{"formula": "Sr5CaAg4Zn2", "sg": "C2/m", "case": "at 4 GPa", "xc": "SevenNet-0 (machine-learned potential)", "lowest optical phonon at the zone centre (negative if imaginary) [cm⁻¹]": 28.55}
{"formula": "4H-zinc sulfide", "case": "-2% uniaxial strain along [11-20]", "xc": "PBEsol", "lowest optical phonon at the zone centre (negative if imaginary) [cm⁻¹]": 54.31, "mean electronic relative permittivity": 6.070, "long-wavelength refractive index (mean over directions)": 2.464, "experiment": "unstrained ZnS (F-43m): refractive index = 2.37 (at 589 nm); unstrained ZnS (phase not stated): electronic permittivity = 5.105"}